First-principles data

At the r2SCAN level, Bi$_{2}$Se$_{2}$S (R3m) (remark: signs depend on the cell's orientation) shows a nonlinear optical coefficient d$_{22}$ of 98.8 pm/V, a nonlinear optical coefficient d$_{31}$ of 59.2 pm/V and a nonlinear optical coefficient d$_{33}$ of 36.5 pm/V.
According to r²SCAN+rVV10, Ca2CdSb2 (Pnma) has a √⟨u_a²⟩ of Sb at 298 K of 0.127 Å, an rms vibrational amplitude of Sb in the b direction at 298 K of 0.091 Å and a 298 K rms displacement ⟨u_c²⟩^(1/2) of antimony atoms of 0.101 Å.
According to r2SCAN, calcite-type gallium orthoborate has a computed E$_{g}$ (direct) of 5.03 eV.
According to r²SCAN and r²SCAN+rVV10, Mg$_{2}$TeSe (R3m) has a static dielectric constant ε$_{0}$ of 7.1.
At the r²SCAN+U level, ScGa2MoO6 (C2/c) (at 600 K) shows a frequency below which phonons contribute 50% of κ$_{L}$ of 68 1/cm and a frequency below which phonons contribute 90% of κ$_{L}$ of 174 1/cm.
According to r2SCAN, PbZr$_{3}$O$_{4}$F$_{6}$ (Fm-3m) has a square root of the per-axis mean-square displacement (MSD) of Pb at 298 K of 0.102 Å, a square root of the per-axis mean-square displacement (MSD) of Zr at 298 K of 0.056 Å, a square root of the per-axis mean-square displacement (MSD) of O at 298 K of 0.071 Å and a square root of the per-axis mean-square displacement (MSD) of F at 298 K of 0.091 Å.
According to r²SCAN + SOC, hole carriers in CuNb$_{13}$O$_{33}$ (C2/m) (remark: The undoped crystal's own electrons and holes change the coefficient by 10 μV/K or more up to 10¹⁹ per cm³ at 900 K, and the second set's often at heavier doping and lower temperature too. Those values, of which some even have their sign reversed, hang on the gap, and on giving electrons and holes the same relaxation time. r2SCAN usually makes a gap too narrow. HSE06 gives these bands a gap of 1.96 eV; The holes are so heavy that they may hop rather than move in bands, which the calculation assumes) has a 300 K Seebeck coefficient when doped to 1e+18 carriers per cubic centimeter of 630 uV/K, a 300 K Seebeck coefficient when doped to 1e+19 carriers per cubic centimeter of 432 uV/K, a 300 K Seebeck coefficient when doped to 1e+20 carriers per cubic centimeter of 229 uV/K and a 300 K Seebeck coefficient when doped to 1e+21 carriers per cubic centimeter of 20 uV/K.
According to r²SCAN+U, SrNi$_{2}$F$_{8}$ (C2) (at 300 K) has a κ$_{ph}$ of 2.1 W/(m K), a lattice contribution to thermal conductivity in the isotopically pure limit of 2.1 W/(m K), a lattice contribution to the thermal conductivity with 100 nm grains of 1.8 W/(m K), a thermal diffusivity due to phonons of 0.79 mm²/s, an isochoric heat capacity per unit volume of 2.67 MJ/(m³ K) and a heat-capacity-weighted relative anharmonic linewidth (% of phonon frequency) of 3.3.
According to r²SCAN+rVV10 and r²SCAN, InSbSe (Cm) has a peak center of the strongest Raman line of 129 1/cm, an integrated intensity of the strongest Raman line as a percentage of the total of 74, an absolute Raman scattering efficiency of the strongest line of 15000 ×10⁻⁹ per cm per sr, a total Raman efficiency S$_{tot}$ of 20000 ×10⁻⁹ per cm per sr and a ⟨ε$_{∞}$⟩ of 7.70.
At the r2SCAN level, BaNd$_{2}$ZnO$_{5}$ (I4/mcm) shows a volume per atom of 14.7 Å^3/atom. Experimentally, it has a volume of 14.72 Å³/atom (diffraction).
According to r²SCAN+U, CaNi$_{3}$(CO$_{3}$)$_{4}$ (R32) has a ΔE$_{f}$ of -1.74 eV per atom.
According to PBEsol + SOC, WNiP$_{2}$ (P6$_{3}$/mmc) has an energy below which phonons contribute half of the electrical resistivity at 77 K of 13 meV.
At the r²SCAN+U and HSE06 level, MgNi$_{4}$O$_{8}$ (R-3m) shows a maximum polar LO phonon wavenumber of 683 1/cm.
According to r²SCAN + SOC, electrons in the conduction band of dirhodium trioxide (Pbcn) (remark: The undoped crystal's own electrons and holes change the coefficient by 10 μV/K or more up to 10¹⁹ per cm³ at 900 K, and the second set's often at heavier doping and lower temperature too. Those values hang on the gap, and on giving electrons and holes the same relaxation time. r2SCAN usually makes a gap too narrow. HSE06 gives these bands a gap of 2.53 eV) has a maximum S²σ/τ at 300 K of 13 ×10¹⁰ W/(m K² s), a maximum S²σ/τ at 600 K of 34 ×10¹⁰ W/(m K² s) and a maximum S²σ/τ at 900 K of 51 ×10¹⁰ W/(m K² s).
According to r²SCAN+rVV10 and r²SCAN, InAl2As3 (Cc) has a frequency ω of the strongest infrared-active mode of 354 1/cm, an intensity of the strongest IR band of 465 km/mol, a total integrated IR intensity of 1821 km/mol and a maximum polar LO phonon wavenumber of 384 1/cm.
According to r²SCAN+U and HSE06, Gd5Mo2O12 (P1) has a maximum polar LO phonon wavenumber of 768 1/cm.